Calculated properties

* K$_{3}$Sb$_{2}$ (C2/c): sX-LDA calculated band gap 0.00 eV
* Ba$_{8}$SiGeBr$_{8}$ (P$\bar{1}$): HSE calculated band gap 0.94 eV
* Cs$_{2}$BaCd$_{2}$Se$_{4}$ (C2/m): HSE calculated band gap 2.38 eV
* PbSn2CdTe4 (Pmmm): HSE calculated band gap 0.00 eV
* Zr2AlSi2 (Immm), (100) surface, 3.9 Å film: LDA calculated band gap 0.00 eV
* YPt$_{2}$Al(11$\bar{2}$0) slab (R$\bar{3}$m), 8.7 Å film: HSEsol calculated band gap 0.00 eV
* Ba$_{3}$SiO (I4/mcm): r2SCANh calculated band gap 0.54 eV [experimental value: Ba3SiO (orthorhombic inverse perovskite, Pnma): band gap = 0.62 eV (ceramic, 300 K, diffuse reflectance)]
* B-type yttria(0 0 1) slab, 5.6 Å film: HISS calculated band gap 2.72 eV [experimental value: bulk Y2O3 (Ia-3): band gap = 5.6 eV (approximate value)]
* Hf$_{3}$TiS$_{3}$Se$_{5}$ (Pm), two-dimensional crystal, 2 layers: HISS calculated band gap 1.32 eV
* Sc$_{3}$Rh$_{4}$Cu (R$\bar{3}$m): SOGGA calculated band gap 0.00 eV
* FeSnPb (Ima2): r²SCAN calculated band gap 0.00 eV
* CsBaTeF (P4/nmm): LDA calculated band gap 1.18 eV
* RbScPo2 (R-3m): GGA-PBEsol (remark: doubtful: it relaxed to a cell whose proportions differ from the given one's by over 8%) calculated band gap 0.51 eV
* Sr4Al2InPbBi8 (Pmm2): HSE calculated band gap 0.00 eV
* SrAgZnSi$_{2}$ (I$\bar{4}$m2): HSE calculated band gap 0.00 eV
* La$_{2}$Pd$_{6}$B(0001) slab (R$\bar{3}$m), 20.5 Å film: HSE calculated band gap 0.00 eV
* magnesium peroxide (MgO$_{2}$) (Pa$\bar{3}$), (1 1 0) surface, 3.4 Å film: HISS calculated band gap 6.06 eV [experimental value: MgO2 (Pa-3): optical gap = 4.41 eV (nanostructure, UV-Vis absorption)]
* AgAl$_{5}$Se$_{8}$ (P$\bar{4}$2m): GGA-PBEsol calculated band gap 1.16 eV
* strontium hexafluorotitanate (SrTiF$_{6}$) (R$\bar{3}$m), (11$\bar{2}$0) surface, 10.7 Å film: HSE calculated band gap 6.48 eV
* SrLa2 (P-3m1), (10-11) surface, 18.6 Å film: HSE calculated band gap 0.00 eV
* SrPd2In (P63/mmc), (10-10) surface, 11.9 Å film: r²SCAN calculated band gap 0.00 eV
* chalcopyrite Ga$_{0.5}$Al$_{0.5}$As(1 1 0) slab, 6.0 Å film: GW (G0W0 from r2SCAN) calculated band gap 1.40 eV
* ZrAuGa(11$\bar{2}$0) slab (P6$_{3}$mc), 8.7 Å film: optPBE-vdW calculated band gap 0.00 eV
* TiNbPd$_{14}$ (Cmmm): HSE calculated band gap 0.00 eV